Simulation summary

At the GAM level, CdHg2ZnTeS3 (Amm2) (+2.25% shear strain between [010] and [001]) (remark: doubtful: the gap is so narrow that the bands may be crossed or inverted) shows a theoretical bandgap of 0.14 eV. According to r2SCAN meta-GGA, Sc2SnSe4 (C2/m, #12) has a theoretical bandgap of 0.37 eV. At the HSEsol level, Al4N3P (P3m1, #156) shows a theoretical bandgap of 0.00 eV. In the lab, WTe2 (1T' monolayer, Pmn21) shows a band gap of 0.06 eV (monolayer, film, doped, ARPES). According to evGW@r2SCAN, 2H-WTe2 has a theoretical bandgap of 1.18 eV. At the HSE06 hybrid DFT level, GeC (P4_2/mnm, #136) shows a theoretical bandgap of 3.02 eV. According to HSE06 hybrid DFT, AlGe2Sb (I-42d, #122) (-0.8% equibiaxial strain in (001)) has a theoretical bandgap of 0.77 eV. At the HSE06 hybrid DFT level, Zr2SSeTe2 (P3m1, #156) (-2% equibiaxial strain in (0001)) shows a theoretical bandgap of 0.00 eV. Experimentally, unstrained Bi2Te2S (R-3m) has a band gap of 0.22 eV (polycrystal, from the Seebeck coefficient against temperature). According to DFT-LDA, tetradymite (Bi2Te2S) (shear strain of +3.6% between the [11-20] and [0001] directions) has a theoretical bandgap of 0.00 eV. At the HSE06 hybrid DFT level, Ca5Bi2O2 (P4/mmm) shows a theoretical bandgap of 1.32 eV. At the HSE12 level, Zn5SSe2Te2 (I4mm) shows a theoretical bandgap of 0.00 eV. At the DFT (PBEsol) level, ScGa2AlN4 (I-4) shows a theoretical bandgap of 2.94 eV. According to PBEsol+DMFT, LaNi2As2 (I4/mmm, #139) has a theoretical bandgap of 0.00 eV. According to revTPSS, Ag3Al5 (Cmm2, #35) has a theoretical bandgap of 0.00 eV. In the lab, GaCuO2 (phase not stated) shows an optical gap of 3.6 eV (direct absorption edge, at F and L points). At the DD-r2SCANH level, GaCuO2 (C2/m, #12) shows a theoretical bandgap of 2.73 eV. According to HSE06 hybrid DFT, Sc2InN (P6_3/mmc, #194) (in the Y2InN lattice) has a theoretical bandgap of 0.00 eV. According to HSE06 hybrid DFT, L12 Ni3Ge (Pm-3m) has a theoretical bandgap of 0.00 eV. At the HSE06 hybrid DFT level, In2GaPSb2 (P-4m2, #115) (in the In2GaAsSb2 lattice) shows a theoretical bandgap of 0.18 eV. Measurements on CrSi2 (P6222) find a band gap of 0.3 eV (approximate value). At the GAM level, CrSi2 (Fddd) shows a theoretical bandgap of 0.15 eV. Measurements on NiAl (CsCl structure, Pm-3m) find a band gap of 0 eV (metallic, no gap). At the HISS level, NiAl (Imma) shows a theoretical bandgap of 0.00 eV. According to GW (G0W0 from r2SCAN), In6AlP7 (R3m, #160) has a theoretical bandgap of 1.58 eV. At the HISS level, Ca2RhCuGa (Imm2, #44) shows a theoretical bandgap of 0.00 eV. Experimentally, unstrained BiSeBr (Pnma) has an optical gap of 1.54 eV (light polarised E perpendicular to c). According to r2SCAN+D3(BJ)+SOC, BiSeBr (P6_3mc, #186) (+2.25% biaxial strain parallel to (0001), zero out-of-plane strain) has a theoretical bandgap of 0.77 eV. At the HSE06 hybrid DFT level, Co3Al2Ge2 (Immm, #71) (-0.5% equibiaxial strain in (100)) shows a theoretical bandgap of 0.00 eV. According to rSCAN, NbSe3S8 (C2, #5) has a theoretical bandgap of 0.00 eV. At the HSE06 hybrid DFT level, Cd6S5Se (P31m, #157) shows a theoretical bandgap of 2.09 eV. At the optB88-vdW level, CdGe4Te5 (I4/mmm, #139) (in the CdSn4Te5 lattice) shows a theoretical bandgap of 0.00 eV. At the r2SCAN meta-GGA level, Cd2Be2SSe3 (P3m1, #156) shows a theoretical bandgap of 1.62 eV. At the HSE06 hybrid DFT level, LaInSe2 (R-3m) (on the lattice of YInSe2) shows a theoretical bandgap of 0.51 eV. At the HSE06 hybrid DFT level, MgCdZnO3 (P21/m) shows a theoretical bandgap of 2.58 eV. In the lab, CdO (rocksalt, Fm-3m) shows a band gap of 0.84 eV (300 K, indirect). At the revPBE0 level, wurtzite CdO (P63mc) shows a theoretical bandgap of 1.84 eV. According to DFT-LDA, GaAlIn2As4 (P2/m, #10) has a theoretical bandgap of 0.00 eV. At the AM05 level, ZnTiTa (P4/nmm, #129) shows a theoretical bandgap of 0.00 eV.